Simulation summary

Experiment gives Al2MgO4 (Fd-3m) an electronic permittivity of 2.95 (square of refractive index, labelled sodium D line). BLYP gives Al2MgO4 spinel an ε_inf of 3.02.
HSE06 predicts that GdFeO3 (Pnma) (on the r2SCAN+D3 structure) (remark: on the structure from r²SCAN+D3) has an ε_inf of 5.11.
In the lab, SnSe (Pnma) shows an electronic permittivity of 16 (single crystal, along c, 295 K, far-infrared reflectance). PBEsol predicts that α-SnSe (Pnma) has an ε_inf of 24.5.
PBE+D3 gives double perovskite NbAlSr2O6 an ε_inf of 4.58.
RPBE gives green phase CuGd2BaO5 an ε_inf of 6.37.
Experimentally, GaAgS2 (I-42d) has an electronic permittivity of 5.7 (chalcopyrite). r2SCAN predicts that chalcopyrite GaAgS2 has an ε_inf of 6.25.
Experimentally, V2NaO5 (Pmmn) has an electronic permittivity of 7.7 (single crystal, along b, 300 K, oscillator fit to infrared reflectivity). r2SCAN+U with independent particles and r2SCAN+U's gap predicts that alpha′-V2NaO5 (lattice parameters and atomic positions from r2SCAN+U) has an ε_inf of 7.53.
r2SCAN predicts that Nb2Mg4O9 (P-3c1) (structure relaxed with r2SCAN+rVV10) has an ε_inf of 3.80.